Simulation summary

CaO; PET-MAD-S 1.6+D3(BJ) (machine-learned potential); volume 13.6 Å³ per atom; vs measured: volume 13.92 Å³/atom (298 K, diffraction)
Ti<sub>2</sub>HfCN<sub>2</sub> (I4/mmm, no. 139); PET-OMat-S (machine-learned potential); volume 10.7 Å³ per atom
PtK2 (Fm-3m); PET-OMAD-S (machine-learned potential); bulk modulus 10 GPa
CuIr (P4/mmm); PET-OMAD-S (machine-learned potential); elastic constant C44 99.83 GPa; Poisson's ratio (Hill average) 0.343; longitudinal speed of sound in a polycrystal 4.562 km/s; transverse speed of sound in a polycrystal 2.229 km/s; elastic Debye temperature 318.2 K